Calculated properties

orthorhombic ZnAl2GeN4 (Pmn21, no. 31) by HSE06 -> volume 10.9 A^3/atom
tetragonal CoNi6Al (P4/mmm, no. 123) by r2SCAN -> volume 10.8 A^3/atom
rhombohedral ordered Mg0.5Cd0.5O (R-3m, no. 166) by r2SCAN -> volume 11.1 A^3/atom
Sr2LaPt (P4/nmm) by r2SCAN -> volume 41.5 A^3/atom
Ca6MnO8 (Fm-3m) by r2SCAN -> volume 13.7 A^3/atom
chalcopyrite AgGaSe2 by r2SCANh -> volume 24.8 A^3/atom; vs measured: volume = 24.26 Å³/atom (diffraction)
Zr63Zn (Im-3m) by r2SCAN -> volume 23.1 A^3/atom
TmAlO3 perovskite by r2SCAN -> volume 9.9 A^3/atom
Nb2PtTe6 (C2/m) by r2SCAN+rVV10 -> volume 26.6 A^3/atom
rhombohedral RbTiSe2 (R-3m, no. 166) by r2SCAN+rVV10 -> volume 25.0 A^3/atom
Pd4PbAs3 (Imm2) by r2SCAN -> volume 18.4 A^3/atom
MgV3O7 (Pnma) by r2SCAN+U -> volume 12.0 A^3/atom
orthorhombic K2NaInAs2 (Ibam, no. 72) by r2SCAN+rVV10 -> volume 28.7 A^3/atom; vs measured: volume = 29.26 Å³/atom (diffraction)
orthorhombic Nb3Be2B2 (Immm, no. 71) by r2SCAN -> volume 11.3 A^3/atom
orthorhombic La2Zr2O7 (Cmc21, no. 36) by HSE06 -> volume 14.8 A^3/atom; vs measured: La2Zr2O7 (Fd-3m): volume = 14.35 Å³/atom (diffraction)
monoclinic La2(CN2)3 (C2/c, no. 15) by r2SCAN -> volume 13.6 A^3/atom
Lu2MnCo2 (Immm) by r2SCAN -> volume 17.5 A^3/atom
Lu2Se (P63/mmc) by r2SCAN -> volume 25.6 A^3/atom
CaNiSi2O6 (C2/c) by HSE06 -> volume 11.0 A^3/atom; vs measured: volume = 10.89 Å³/atom (diffraction)
monoclinic Cu2GeTeS2 (Cc, no. 9) by r2SCAN+rVV10 -> volume 20.6 A^3/atom
NdPt4Hg (F-43m) by r2SCAN -> volume 18.6 A^3/atom
cubic Sc3InO (Pm-3m, no. 221) by r2SCAN -> volume 17.4 A^3/atom
rhombohedral ZnIn2SnO6 (R3, no. 146) by HSE06 -> volume 12.0 A^3/atom
rhombohedral ScIn3S6 (R3, no. 146) by r2SCANh -> volume 21.9 A^3/atom